Computed values

## Cu2Al2Te3S (#5)
r²SCAN+rVV10 results
density: 5.04 g/cm³
energy above competing phases: 33 meV/atom
cohesive energy: 3.80 eV/atom

## Y6Hf12Ga4N9 (C2/m), (10-1) surface
r²SCAN results
surface energy: 2.1 J/m²

## GaO (P-6m2), (0001) surface
HSE06, as a correction to r²SCAN+rVV10 results
ionisation energy by HSE06: 7.48 eV
electron affinity by HSE06: 5.35 eV

## B1 GdN
r²SCAN results
largest atomic moment: 6.93 μB
magnetisation: 2.65 T
size of the spin polarisation at Fermi level: 100 %
lead of parallel spins over the best other order: 10 meV per magnetic atom
measured: saturation moment per atom 3.3 μB (0 K); GdN (Fm-3m): ordered moment 7 μB (film, 79.4 nm, for Gd, SQUID saturation magnetisation)

## HfGeO4 (#88)
HSE06 results
formation energy: -2.7 eV per atom

## Zr5AgIn2 (#140), (001)-oriented surface
r²SCAN results
surface energy: 1.4 J/m²

## Sn2SF2 (#139)
HSE06 results
computed band gap: 0.6 eV

## Mg2Zn5O7 (#9)
HSE06 results
formation energy: -1.9 eV per atom

## CsSbSe2 (#14), substitutional tin impurity at the antimony site
r²SCAN, against HSE06's band edges results
defect's donor level, below the conduction-band bottom: 1.29 eV
defect's deepest level, from the nearer band edge: 1.02 eV
defect's acceptor level, above the valence-band top: 1.02 eV

## MgHg2Cd8ReS12 (#1)
r²SCAN+rVV10 results
density: 5.33 g/cm³
energy above competing phases: 190 meV/atom
cohesive energy: 3.03 eV/atom
states at Fermi level: 0.11 per eV per atom

## Mg4ZnS5 (P2/m), (203) surface
r²SCAN+rVV10 results
surface energy: 0.6 J/m²

## LuAg4Sc3S8 (#160)
the study of doping limits (r²SCAN, against HSE06's band edges) results
n-type doping limit below the conduction-band bottom: 1.05 eV
p-type doping limit above the valence-band top: 0.67 eV
lower doping limit: 0.67 eV

## Heusler Co2FeGa
r²SCAN results
volume: 11 Å³ per atom
measured: volume 11.80 Å³/atom (diffraction)

## Ca6VMo5O24 (#2), (001)-oriented surface, on: anion
r²SCAN+U results
adsorption energy of H on an anion: -2.75 eV

## V3(PO4)2 (#64)
r²SCAN+U results
shear modulus: 87 GPa
Young's modulus: 218 GPa

## GeSi4As (#166)
r²SCAN+D4 results
exfoliation energy: 34.8 meV/Å²
exfoliation energy without the dispersion term: 22.2 meV/Å²

## Ga9Ge2SiBiAs5 (P3m1)
r²SCAN results
volume: 23 Å³ per atom

## HfNb4O8 (#194)
r²SCAN results
density: 7.16 g/cm³
energy above competing phases: 58 meV/atom
cohesive energy: 7.03 eV/atom

## WCoP (Pnma), slab: large
RPBE results
remark: +1.09 eV on another face
adsorption energy of C by RPBE: 2.27 eV

## CdBe2Se3 (#36), (100)-oriented surface
r²SCAN results
ionization energy: 6.5 eV

## Cu(NO3)2 (#88)
r²SCAN+U+rVV10 results
volume: 13 Å³ per atom
measured: Cu(NO3)2 (Pmn21): volume 12.92 Å³/atom (diffraction)

## LaY2S4 (#63), (131)-oriented surface
r²SCAN results
surface energy: 0.8 J/m²

## MgZnBeTe3 (#169), (10-10)-oriented surface
r²SCAN+rVV10 results
surface energy: 0.4 J/m²

## RbNa2As (Pmmn), (011) surface
RPBE results
remark: relaxed again to a c axis 7% longer than its try's
adsorption energy of C by RPBE: 4.57 eV

## CsSc10Te12 (#10)
r²SCAN+rVV10 results
density: 5.13 g/cm³
energy above competing phases: 21 meV/atom
cohesive energy: 4.58 eV/atom
states at Fermi level: 0.57 per eV per atom

## ordered Sn0.25Ge0.25Si0.5 (#122), (114)-oriented surface
r²SCAN results
remark: may be polar
surface energy: 1.2 J/m²

## Bi2Ge2S5 (#164)
r²SCAN+rVV10 results
density: 5.75 g/cm³
energy above competing phases: 85 meV/atom
cohesive energy: 3.48 eV/atom

## Ba2Sc7Hf2In3C3O2 (#99)
r²SCAN results
magnetic moment: 0.0 μB per atom

## LiGdHg5Cd5Te6Se6 (P1)
r²SCAN+rVV10 results
shear modulus: 11 GPa
Young's modulus: 31 GPa

## PbSe (#63)
optB86b-vdW results
magnetic moment: 0.0 μB per atom

## HfS3 (#11), spin polarisation off
r²SCAN+rVV10 results
density: 5.58 g/cm³
cohesive energy: 5.37 eV/atom
measured: HfS3 (P21/m): density 5.7 g/cm³

## WTeSe (C2/m)
HSE06 results
computed band gap: 0.0 eV